Calculated properties

HSE06+D3 predicts that Ag1 C1 N1 O1 in Cmcm (-1% biaxial strain in the (100) plane) (remark: doubtful: it relaxed to a cell whose proportions differ from the given one's by over 8%) has a calculated band gap of 3.61 eV. Experiment gives unstrained Ag1 C1 N1 O1 (Cmcm) an optical gap of 4.0 eV (optical).
DFT-HSE06 gives Nb2 O8 Pb1 Sr1 in C2/m a calculated band gap of 4.22 eV.
DFT-HSE06 predicts that Br1 Co1 O6 Sr1 in P312 has a calculated band gap of 3.40 eV.
DFT-HSE06 gives Ag2 Cu1 Mo1 in I4/mmm (on the lattice of MoRh2Cu) a calculated band gap of 0.00 eV.
DFT (LDA) predicts that Al1 As2 Ga4 P3 in R3m (+3% biaxial strain in the (10-10) plane) has a calculated band gap of 0.66 eV.
HISS gives Cu2 Hf3 in I4/mmm (at 4 GPa) a calculated band gap of 0.00 eV.
PBEsol+DMFT gives Bi1 In1 Ni2 Ti2 in I-42d a calculated band gap of 0.30 eV.
DFT-HSE06 predicts that CdAgZn in P-6m2 has a calculated band gap of 0.00 eV.